Simulation summary

ordered W0.5Mo0.5Ru3 (space group P-6m2, No. 187) was studied in RPBE, where its mean density of states in a window of roughly ±0.4 eV centred on EF equals 0.981 states/eV per atom.

Within r²SCAN, Ag1 Au2 Pd1 (11-20) (space group P-6m2, No. 187) (slab thickness = 4.3 Å) (remark: doubtful: it includes the strain energy of another functional's geometry) is found to have a γ_surf of 1.28 J m-2.

Within MACE-MPA-0+D3(BJ) (machine-learned potential), ScIn3O6 (space group R3) is found to have an elastic constant C44 of 66.30 GPa, a max. Γ phonon freq. (computed cell) of 600.4 cm-1, a Poisson's ratio νH in the Hill approximation of 0.321, a longitudinal sound speed in the polycrystalline material of 6.291 km/s, an isotropic aggregate VS of 3.230 km/s and an elastic Debye temperature θD of 461.6 K.

La1 Pd2 Si2 (100) (space group I4/mmm, No. 139) (slab thickness = 4.3 Å) was studied in PBE, where its theoretical band gap equals 0.00 eV. Measurements on bulk La1 Pd2 Si2 (I4/mmm) find a band gap of 0 eV (a metal, no gap).

MnP-type PtGe (space group Pnma) was studied in optB86b-vdW, where its mean density of states in a window of roughly ±0.2 eV centred on EF equals 0.256 states/eV per atom.

Hf1 Te4 V1 (space group P2/m, No. 10) was studied in PBE+D3(BJ), where its magnetic moment per atom equals 0.23 μ_B/atom.

The (10-10) surface of hexagonal ReB2 (space group P63/mmc) (10.1 Å film) was studied in r²SCAN+D3(BJ)-ATM, where its mean density of states in a window of roughly ±0.2 eV centred on EF equals 0.258 states/eV per atom.

Within r²SCAN+rVV10, a 2D form of Ga1 In2 S3 Se1 (space group P3m1, No. 156) (1 monolayer) (remark: doubtful) is found to have a workfunction of 4.30 eV.

Within PBE, ordered Cd0.375Zn0.625S0.625Se0.375 (space group Cm, No. 8) is found to have an average volume per atom of 23.5 Å³ per atom.

A neutral Cu interstitial in β-Ag2Te (space group P21/c) (24-atom cell, Te-rich) was studied in SevenNet-0 (machine-learned potential), where its E_f equals 0.41 eV.

Ge2 Mn2 Th1 (100) (space group I4/mmm, No. 139) (slab thickness = 8.0 Å) was studied in r²SCAN (remark: doubtful: the result may owe much to the strain of another method's geometry), where its magnetic moment per atom equals 1.10 μ_B/atom.

Within PBEsol, B2 Co1 Fe2 Ni1 (space group Fmm2, No. 42) is found to have a formation enthalpy of -0.32 eV/atom.

Within PBE+D3(BJ), the (10-10) surface of wurtzite CdS (space group P63mc) (10.7 Å film) is found to have a γ_surf of 0.53 J m-2.

A 2D form of Br1 P1 V1 (space group P63mc, No. 186) (4 layers thick) was studied in LDA, where its mean density of states in a window of roughly ±0.2 eV centred on EF equals 1.006 states/eV per atom, its spin polarisation in the vicinity of the Fermi level equals -5.42 % and its highest spin moment of any atom equals 0.228 Bohr magnetons.

Al4AsSb3 (space group Cm) was studied in SevenNet-0 (machine-learned potential), where its average volume per atom equals 28.3 Å³ per atom.

Within MACE-MPA-0 (machine-learned potential), a neutral O vacancy (next to 1 Ta) in wolframite InTaO4 (space group P2/c) (24-atom cell, from the pure elements) is found to have an E_f of 5.13 eV.

Within PBE, Cu2Ag2In3Sn (space group Pmm2) is found to have a crystal density of 8.236 g/cm^3, an average nearest-neighbor distance ⟨dNN⟩ of 2.770 Å, an a of 3.602 Å, a b of 4.318 Å, a lattice parameter c of 10.45 Å and a mean bond length at the Cu site for 9-fold coordination of 2.875 Å.

Within PBEsol, Cd1 O2 Pb1 (010) (space group P21/m, No. 11) (slab thickness = 4.0 Å) is found to have an E_vac − E_VBM of 5.09 eV.

ordered Ga0.25Al0.75As (010) (space group Cm, No. 8) (slab thickness = 8.0 Å) was studied in r²SCAN (remark: doubtful: it includes the strain energy of another functional's geometry), where its γ_surf equals 0.74 J m-2.

Within PET-MAD-S 1.6 (machine-learned potential), ordered Hf0.5Ti0.5N (space group P-6m2, No. 187) is found to have a polycrystalline shear modulus in the Voigt-Reuss-Hill approximation of 189.2 GPa, a Young's modulus E in the Hill approximation of 447.2 GPa, an elastic constant C11 of 511.5 GPa, an elastic constant C12 of 103.6 GPa, an elastic constant C13 of 76.00 GPa and an elastic constant C33 of 574.5 GPa.

Within PBE, zinc zirconate (ZnZrO3) (space group C2/m, No. 12) is found to have an average electron effective mass of 0.44 m_e.

N substituting for O (next to 3 Hf) in HfTiO4 (space group Pmma) (12.5% N) was studied in PBE, where its theoretical width of the largest electronic gap close to EF equals 1.172 eV and its theoretical ε(lowest unoccupied) − ε(highest occupied) equals 0.000 eV. Experimentally, HfTiO4 (orthorhombic, Pbcn) has an optical gap of 3.42 eV (film, annealed, indirect allowed transition, XPS Hf:Ti 0.38:0.62, optical absorption).

Within PBEsol, spinel cadmium chromium selenide is found to have a highest spin moment of any atom of 2.951 Bohr magnetons.

The (110) surface of Li2GaPTe (space group P4/mmm) (10.2 Å film) was studied in PBE, where its average nearest-neighbor distance ⟨dNN⟩ equals 2.541 Å, its geometric slab thickness excluding atomic radii equals 7.877 Å and its shortest interatomic contact equals 2.393 Å.